Calculated properties

GGA-PBEsol gives CaO₄Rh₂ (Cmcm, #63) a net magnetic moment of 0.0 μB per atom. Measurements on CaHCl (P4/nmm) find a formation enthalpy of -504.2 kJ/mol (at 298 K). r²SCAN predicts that PbFCl-type calcium hydride chloride (P4/nmm, #129) has a formation energy of -1.7 eV per atom. r²SCAN gives Dy₁₅F₁₁H₄O₁₅ (Cm, #8) a shear modulus of 71 GPa and a Young's modulus of 184 GPa. r2SCAN+rVV10 predicts that Mg₈Sb₁₆Sn₇Tc (P-4, #81) has a bulk modulus of 43 GPa.